Simulation summary

At the DFT-r2SCAN level, Nb11Ru in Immm (uniaxial strain ∥ [010]: +1.5%) shows a mean atomic volume of 17.6 Å³ per atom. According to PBEsol+D3(BJ), K2AuLiTe2 in C2/m has a mean atomic volume of 32.6 Å³ per atom. At the DFT-PBEsol level, K2HgTiSe4 in I-42m shows a mean atomic volume of 26.6 Å³ per atom. According to DFT-PBEsol, RbMg4Sb3 in P4/mmm has a mean atomic volume of 30.4 Å³ per atom. At the HISS level, B8 BeSe (under an applied pressure of 2 GPa) shows a mean atomic volume of 14.3 Å³ per atom. According to PET-OMAD-S (machine-learned potential), γ-Ge3N4 in Fd-3m (-1.6% isotropic strain within the (110) plane) has a mean atomic volume of 9.7 Å³ per atom. According to DFT-r2SCAN, Ba2IrO4 in I4/mmm has a mean atomic volume of 15.3 Å³ per atom. At the GFN1-xTB (tight binding) level, Al8PAs5Sb2 in R3m shows a mean atomic volume of 22.5 Å³ per atom. At the DFT-r2SCAN level, CrFe3Se4 in P-43m (remark: doubtful) shows a mean atomic volume of 23.1 Å³ per atom. According to MACE-MPA-0+D3(BJ) (machine-learned potential), LiHg2InS4 in Pmn21 has a mean atomic volume of 24.0 Å³ per atom. At the rev-vdW-DF2 level, Hf2TiTe6 in C2/m (+2% isotropic strain within the (100) plane) shows a mean atomic volume of 30.2 Å³ per atom. At the rev-vdW-DF2 level, ReWSe4 in P-3m1 (under an applied pressure of 6 GPa) shows a mean atomic volume of 18.5 Å³ per atom. At the DFT-r2SCAN level, Cu2ZnSnS4 in Pmn21 (at 12 GPa) shows a mean atomic volume of 17.6 Å³ per atom. In the lab, Cu2ZnSnS4 (I-4) at ambient pressure shows a volume of 20.02 Å³/atom (293 K, diffraction). According to SevenNet-l3i5 (machine-learned potential), HfV2NiSi2 in R-3m (remark: doubtful: it relaxed to a cell whose proportions differ from the given one's by over 8%) has a mean atomic volume of 16.0 Å³ per atom. At the PET-OMat-S (machine-learned potential) level, VAg4 in C2/m shows a mean atomic volume of 17.4 Å³ per atom. According to MACE-MPA-0 (machine-learned potential), AgAuGa2S8 in P-1 has a mean atomic volume of 20.3 Å³ per atom. At the DFT-HSE06 level, β-cristobalite SiO2 in I-42d (-2.4% isotropic strain within the (100) plane) shows a mean atomic volume of 14.7 Å³ per atom. Measurements on unstrained SiO2 (P3221) find a volume of 12.56 Å³/atom (diffraction). According to DFT-HSE06, Hf2TaGe2 in P4/mbm has a mean atomic volume of 17.9 Å³ per atom. At the MS2 level, Pb3Sn2Se5 in I4/mmm shows a mean atomic volume of 27.8 Å³ per atom. At the DFT-PBEsol level, NbAuAl in P63/mmc shows a mean atomic volume of 16.4 Å³ per atom. According to SevenNet-l3i5 (machine-learned potential), TaNi5 in P4/mmm has a mean atomic volume of 12.3 Å³ per atom. At the DFT-PBEsol level, Sc6AsN5 in P31m (+1% isotropic strain within the (0001) plane) shows a mean atomic volume of 15.4 Å³ per atom. At the DFT-r2SCAN level, LiVTe2 in P3m1 shows a mean atomic volume of 22.1 Å³ per atom. At the r²SCAN+rVV10 level, CaCoGe in Pnma (under an applied pressure of 6 GPa) shows a mean atomic volume of 16.1 Å³ per atom. According to BEEF-vdW, Rb2K2AuBr2Cl in P2/m (+2.4% isotropic strain within the (001) plane) has a mean atomic volume of 42.1 Å³ per atom. According to rVV10, FeMoSe4Cl in P4/nmm has a mean atomic volume of 28.0 Å³ per atom. According to PET-OMAD-S+D3(BJ) (machine-learned potential), tetragonal KNbO3 (+1% isotropic strain within the (110) plane) has a mean atomic volume of 12.7 Å³ per atom. In experiments on unstrained KNbO3 (P4mm), the volume is 12.98 Å³/atom (diffraction). According to DFT-PBEsol, Pb2Ge3C in Cm (at 2 GPa) has a mean atomic volume of 23.0 Å³ per atom. According to DFT-PBEsol, Ba2ZrS2Te2 in I4/mmm (uniaxial strain ∥ [001]: -3%) has a mean atomic volume of 29.7 Å³ per atom. At the DFT (LDA) level, LiAgBa2Te2F2 in P-4m2 shows a mean atomic volume of 23.0 Å³ per atom. According to DFT-r2SCAN, Ga4B3P7 in Imm2 has a mean atomic volume of 16.2 Å³ per atom. At the AM05 level, Ba3FeSn2O9 in P-3m1 (under an applied pressure of 5 GPa) shows a mean atomic volume of 13.2 Å³ per atom.